Calculated properties

* Mg3ZnTe4 (space group P-43m): r2SCAN+rVV10 enthalpy of formation -0.9 eV/atom
* Cd2SnSiP4 (space group I-4): r2SCAN enthalpy of formation -0.2 eV/atom
* Fe2P3O10 (space group P21/m, no. 11): r2SCAN+U enthalpy of formation -2.3 eV/atom
* BeMgTe2 (space group I-42d, no. 122): r2SCAN+rVV10 enthalpy of formation -0.7 eV/atom
* PrFeO3 (space group Pnma): r2SCAN+U enthalpy of formation -2.8 eV/atom; vs experiment: formation enthalpy -1365 kJ/mol (compiled experimental thermochemistry)
* beryllium silicate (space group R-3, no. 148): r2SCAN+rVV10 enthalpy of formation -3.1 eV/atom; vs experiment: formation enthalpy -2144.3 kJ/mol (298 K)
* TiGeO4 (space group P2/c): r2SCAN enthalpy of formation -2.5 eV/atom
* CaC2-III (space group C2/m): r2SCAN+rVV10 enthalpy of formation -0.1 eV/atom; vs experiment: CaC2 (C11, I4/mmm): formation enthalpy -59.8 kJ/mol (298 K)
* Pd7Mn (space group Fm-3m, no. 225): r2SCAN enthalpy of formation -0.2 eV/atom
* ZrHfC (space group Imma, no. 74): PBEsol enthalpy of formation -0.7 eV/atom
* Mo2GaCuO8 (space group C2/c, no. 15): r2SCAN enthalpy of formation -1.9 eV/atom
* BiTh2N2 (space group I4/mmm): r2SCAN enthalpy of formation -1.7 eV/atom
* Sr3SbBr3 (space group Pm-3m): r2SCAN enthalpy of formation -2.0 eV/atom
* ZrMoN2 (space group P4/mmm): r2SCAN enthalpy of formation -1.1 eV/atom
* double perovskite barium manganese tungstate: HSE06 enthalpy of formation -2.6 eV/atom
* scheelite-type scandium vanadate (space group I41/a, no. 88): r2SCAN enthalpy of formation -3.1 eV/atom
* Sb2OSe2 (space group C2/m, no. 12): vdW-DF3-opt2 enthalpy of formation -0.6 eV/atom
* SnHfO4 (space group P2/c, no. 13): r2SCAN enthalpy of formation -2.8 eV/atom
* AlTi4Si7 (space group I-4m2, no. 119): r2SCAN enthalpy of formation -0.6 eV/atom
* SnCuLa3Se7 (space group P63, no. 173): HSE06 enthalpy of formation -1.6 eV/atom
* P2-sodium cobalt oxide (space group P63/mmc, no. 194): r2SCAN enthalpy of formation -1.6 eV/atom
* Cr3Ge (space group Pm-3n, no. 223): PBEsol enthalpy of formation -0.2 eV/atom
* calcium hydrosulfide (space group Pnnm, no. 58): r2SCAN enthalpy of formation -1.1 eV/atom
* LaLi3As2 (space group P-3m1, no. 164): HSE06 enthalpy of formation -1.2 eV/atom
* InNi2SbO6 (space group R3, no. 146): r2SCAN enthalpy of formation -1.5 eV/atom
* Ruddlesden-Popper Al2La2SrO7 (space group I4/mmm, no. 139): HSE06 enthalpy of formation -3.3 eV/atom
* FeK3As2O6 (space group P-3m1, no. 164): HSE06 enthalpy of formation -1.6 eV/atom
* HgLi3N (space group Pm-3m, no. 221): r2SCAN enthalpy of formation -0.3 eV/atom
* Ru3Ba2O10 (space group C2/m, no. 12): r2SCAN enthalpy of formation -1.7 eV/atom
* MgBe2N2 (space group P-3m1): r2SCAN enthalpy of formation -1.2 eV/atom
* Sn5Te6 (space group R-3m, no. 166): rev-vdW-DF2 enthalpy of formation -0.3 eV/atom
* RuMg2O4 (space group P4122, no. 91): r2SCAN enthalpy of formation -2.2 eV/atom